Computed values

ZnSe
functional: Stillinger-Weber (force field)
shear modulus (Hill average): 26.92 GPa
Young's modulus (Hill average): 70.61 GPa
elastic constant C11: 92.64 GPa
elastic constant C12: 47.45 GPa
elastic constant C44: 30.25 GPa
Poisson's ratio (Hill average): 0.312
lab value: shear modulus = 29 GPa (polycrystal, 298 K), Young's modulus = 70 GPa, C11 = 89.5 GPa (cubic, single crystal, 300 K, ultrasonic), C12 = 48.8 GPa (298 K), C44 = 44.1 GPa (cubic ZnS structure), Poisson's ratio = 0.28 (zinc blende)

HfZrSn2S8 in No. 12
functional: MACE-MPA-0+D3(BJ) (machine-learned potential)
shear modulus (Hill average): 25.32 GPa
Young's modulus (Hill average): 65.46 GPa
Poisson's ratio (Hill average): 0.293
longitudinal speed of sound in a polycrystal: 4.325 km/s
transverse speed of sound in a polycrystal: 2.342 km/s
elastic Debye temperature: 274.1 K

GaN
functional: DFT-PBEsol
shear modulus (Hill average): 108.2 GPa
Young's modulus (Hill average): 272.6 GPa
elastic constant C11: 346.2 GPa
elastic constant C12: 127.4 GPa
elastic constant C13: 91.80 GPa
lab value: shear modulus = 123 GPa (isotropic average of measured elastic constants), Young's modulus = 295 GPa (nanoindentation), C11 = 374 GPa (wurtzite), C12 = 129.2 GPa (wurtzite, single crystal, 303 K, resonant ultrasound spectroscopy with laser-Doppler interferometry), C13 = 106 GPa (wurtzite, single crystal, bulk)

cubic perovskite BaTiO3, pressure: 3 GPa
functional: rigid-ion Morse (force field)
shear modulus (Hill average): 93.33 GPa
Young's modulus (Hill average): 238.1 GPa
elastic constant C11: 248.6 GPa
elastic constant C12: 141.0 GPa
elastic constant C44: 134.9 GPa
lab value: BaTiO3 (cubic, Pm-3m) at ambient pressure: Young's modulus = 120 GPa (ceramic, above Tc), C11 = 214 GPa, C12 = 140 GPa, C44 = 108 GPa (single crystal, paraelectric phase); BaTiO3 (tetragonal, P4mm) at ambient pressure: shear modulus = 67 GPa (293 K, polycrystal average from single-crystal data)

Ga3P2Sb in No. 156, at the lattice parameters of In3P2Sb
functional: MACE-MPA-0 (machine-learned potential)
shear modulus (Hill average): 22.25 GPa
Young's modulus (Hill average): 43.98 GPa
elastic constant C11: 50.81 GPa
elastic constant C12: 3.84 GPa
elastic constant C13: -2.78 GPa
elastic constant C33: 34.64 GPa

A15 Ta3Ge
functional: PET-OMAD-S (machine-learned potential)
shear modulus (Hill average): 80.08 GPa
Young's modulus (Hill average): 209.8 GPa
elastic constant C11: 334.9 GPa
elastic constant C12: 108.8 GPa
elastic constant C44: 63.40 GPa

Zn4Se3Te in No. 156
functional: SevenNet-0+D3(BJ) (machine-learned potential)
shear modulus (Hill average): 18.76 GPa
Young's modulus (Hill average): 50.98 GPa
elastic constant C11: 86.81 GPa
elastic constant C12: 52.70 GPa
elastic constant C13: 40.29 GPa
elastic constant C33: 100.4 GPa

CsW2S6 in No. 227
functional: PET-MAD-S 1.6 (machine-learned potential)
shear modulus (Hill average): 43.15 GPa
Young's modulus (Hill average): 108.9 GPa
elastic constant C11: 126.3 GPa
elastic constant C12: 51.47 GPa
elastic constant C44: 47.46 GPa

Ga3P2As in No. 119, at the lattice parameters of In3P2As
functional: GFN1-xTB (tight binding)
shear modulus (Hill average): 25.76 GPa
Young's modulus (Hill average): 59.16 GPa
elastic constant C11: 64.55 GPa
elastic constant C12: 6.99 GPa
elastic constant C13: 12.71 GPa
elastic constant C33: 58.31 GPa

delta-NbN, at the lattice parameters of HfN
functional: PET-MAD-S 1.6 (machine-learned potential)
shear modulus (Hill average): 56.50 GPa
Young's modulus (Hill average): 153.6 GPa
elastic constant C11: 382.7 GPa
elastic constant C12: 81.16 GPa
elastic constant C44: 25.09 GPa
Poisson's ratio (Hill average): 0.359
lab value: unstrained NbN (Fm-3m): shear modulus = 165 GPa (Voigt average of elastic constants measured by neutron scattering), C11 = 608 GPa (295 K, neutron scattering), C12 = 134 GPa (295 K, neutron scattering), C44 = 117 GPa (295 K, neutron scattering), Poisson's ratio = 0.26 (sound velocity); unstrained NbN (cubic, Fm-3m): Young's modulus = 360 GPa (298 K)

Ga3PAs2 in I-4m2
functional: PET-OMAD-S (machine-learned potential)
shear modulus (Hill average): 38.65 GPa
Young's modulus (Hill average): 97.62 GPa
elastic constant C11: 129.8 GPa
elastic constant C12: 25.76 GPa
elastic constant C13: 50.92 GPa
elastic constant C33: 102.3 GPa

L12 LaPb3 in No. 221
functional: PET-OMat-S (machine-learned potential)
shear modulus (Hill average): 17.79 GPa
Young's modulus (Hill average): 47.06 GPa
elastic constant C11: 64.54 GPa
elastic constant C12: 34.15 GPa
elastic constant C44: 19.76 GPa
Poisson's ratio (Hill average): 0.323